Simulation summary

Formula, Space group, System, Theory, Remark, Result, observed
In2Au2Sb, "P-3m1, No. 164", -, r2SCAN+D4, -, calculated Eg 0.00 eV, -
Sn3Ca4As5, "Cm, No. 8", -, HSE, -, ΔEf -0.62 eV atom⁻¹, -
4H-zinc sulphide, "P63mc, No. 186", -1% uniaxial strain parallel to [11-20], HSE12, -, calculated Eg 3.77 eV, "unstrained ZnS (4H, P63mc): band gap = 3.85 eV"
BiMgBaF, "P4/nmm, No. 129", -, GGA-PBEsol, -, calculated Eg 0.98 eV, "band gap = 0.9 eV (LaOAgS-type (1111) tetragonal, powder, diffuse reflectance)"
In4CsI5, "I4/m, No. 87", -, SG4, -, "relative permittivity εr (electronic contribution, averaged over directions) 5.724; n_avg (long-wavelength limit, mean over directions) 2.393", -
VTa5, "P2/m, No. 10", -, HISS, -, volume per atom 17.4 Å³ per atom, -
wurtz-stannite CdCu2SiSe4, -, -, M08-SO, -, calculated Eg 3.71 eV, -
Cd4S3Te, "Cm, No. 8", -1.5% uniaxial strain parallel to [100], HSEsol+SOC, -, calculated Eg 1.18 eV, -
YNbN2, R-3m, -, r2SCAN+SOC, -, ΔEf -1.57 eV atom⁻¹, -
Y3N2, "C2/m, No. 12", -, r2SCAN+rVV10, -, volume per atom 18.3 Å³ per atom, -
Ba2AgAuO4, C2/m, -, GGA-PBEsol, -, compression modulus 80 GPa, -
Cd2Mg3, "C2/m, No. 12", -, PET-MAD-S 1.6 (machine-learned potential), -, volume per atom 22.4 Å³ per atom, -
CuHfN2, P3m1, -, r2SCAN+rVV10, -, ΔEf -0.79 eV atom⁻¹, -
L21 InAg2Sc, -, -, WC, -, calculated Eg 0.00 eV, -
CdSr2P2, "Cmc21, No. 36", -, MS0, -, ΔEf -0.99 eV atom⁻¹, -
GaAuZr, "P63mc, No. 186", -, PET-OMat-S (machine-learned potential), -, volume per atom 18.9 Å³ per atom, -
yttrium niobate, "I41/amd, No. 141", constrained to the YVO4 lattice, r2SCANh, -, calculated smallest valence-to-conduction band gap at the same k-point 5.635 eV, "unstrained YNbO4 (monoclinic fergusonite, C2/c): band gap = 4.56 eV (powder, 300 K, diffuse reflectance)"
Ga4As2BiP, I-4, +1.6% biaxial strain in the (110) plane, PET-OMat-S (machine-learned potential), without LO-TO splitting, highest phonon wavenumber at q = 0 (without LO–TO splitting) 299 cm⁻¹, -
In2Ti6N, "P4/mmm, No. 123", -, DFT-LDA, -, average DOS within approximately ±0.2 eV of the Fermi level 1.223 states/eV per atom, -
AuIrV4, "P4/mmm, No. 123", -, PBEsol+SOC, -, calculated Eg 0.00 eV, -
B3N2P, "Imm2, No. 44", "biaxial ε∥ = -1.5%, (100) plane", HSE12s, -, calculated Eg 1.72 eV, -
β-silicon nitride, -, strained +2.25% in shear between [0001] and [1-100], GFN1-xTB (tight binding), -, energy difference ΔE with respect to the unstrained lattice 1.281 meV per atom; σ_shear 1.608 GPa, -
PtSnHfSe6, "Cm, No. 8", constrained to the TiSnPtSe6 lattice, GW (G0W0 from HSE06), -, calculated smallest valence-to-conduction band gap at the same k-point 1.768 eV, -
Zn3MgS4, "P-4m2, No. 115", -, r²SCAN, -, volume per atom 20.3 Å³ per atom, -
aluminium niobate, "F-43m, No. 216", -, r2SCAN-L, -, electron effective mass 2.57 m_e, -
LaSAt, "C2/m, No. 12", -, PET-MAD-S 1.6+D3(BJ) (machine-learned potential), -, volume per atom 36.4 Å³ per atom, -
HfBaN2, "I-42d, No. 122", constrained to the BaTiN2 lattice, M05-2X, -, calculated smallest valence-to-conduction band gap at the same k-point 6.057 eV, "unstrained HfBaN2 (P4/nmm): smallest direct gap = 2.18 eV (298 K, diffuse reflectance)"
In4AlP3N2, Cm, -, r²SCAN, -, calculated Eg 0.00 eV, -
PdNb6Ta, "Pm-3, No. 200", -, MACE-MPA-0 (machine-learned potential), -, compression modulus 173 GPa, -
AgZrMg, "P4/nmm, No. 129", -, EAM (force field), doubtful: it relaxed to a cell whose proportions differ from the given one's by over 8%, compression modulus 68 GPa, -
ullmannite-type IrSbSe, "P213, No. 198", -, r²SCAN, without LO-TO splitting, highest phonon wavenumber at q = 0 (without LO–TO splitting) 239 cm⁻¹, -
Al3Ni4Pt2Ge3, "I4/mmm, No. 139", -, AM05, -, calculated Eg 0.00 eV, -